Computed values

| Compound | Space group | System | measured | Functional | Result |
|---|---|---|---|---|---|
| B2 MgAu | Pm-3m | - | volume = 17.48 Å³/atom (diffraction) | r2SCAN | average volume per atom 18 A^3/atom |
| Sc2Pd3Al3 | P-4m2 | +1.5% biaxial strain in the (001) plane | - | r2SCAN | average volume per atom 17 A^3/atom |
| ordered Ga0.5Al0.5N | P3m1, #156 | biaxially strained by +2% in the (0001) plane | - | GW (G₀W₀@PBE) | calculated Eg (direct) 3.702 eV |
| B3 TiC | - | - | TiC (Fm-3m): Poisson's ratio = 0.19 (bulk value), longitudinal speed of sound = 10.09 km/s (ceramic, 96% dense, pulse-echo ultrasonic), transverse speed of sound = 6.1 km/s (ceramic, 96% dense, pulse-echo ultrasonic), Debye temperature = 845 K (calorimetric) | optB88-vdW | Poisson's ratio (Hill) 0.383; aggregate compressional wave velocity VP 7.722 km s⁻¹; transverse sound velocity vt of the polycrystalline aggregate 3.369 km s⁻¹; elastic-constant Debye temperature TD 479.1 K |
| Ca4P2O | I4/mmm, #139 | - | - | PET-OMat-S (machine-learned potential) | average volume per atom 22 A^3/atom |
| P2S3 | P21/c, #14 | - | - | HSE06@PBE | calculated Eg (direct) 2.340 eV |
| ordered Sc0.4Ga0.4Al0.2N | R3m, #160 | at the lattice parameters of Sc2In2AlN5 | - | PBEsol | electron effective mass 0.32 mₑ |
| PbSO3 | P21/m | +2.25% biaxial strain in the (010) plane | PbSO3 (P21/m): a = 4.505, b = 5.333, c = 6.405 Å (X-ray diffraction, on the paper's own axes); unstrained PbSO3 (scotlandite, P21/m): density = 6.37 g/cm³ | PBEsol | lattice parameter a 4.575 Å; cell length b 5.238 Å; c 6.458 Å; mass per unit volume 6.410 g/cm3; average nearest-neighbor distance 1.750 Å; shortest O nearest-neighbour distance 1.542 Å |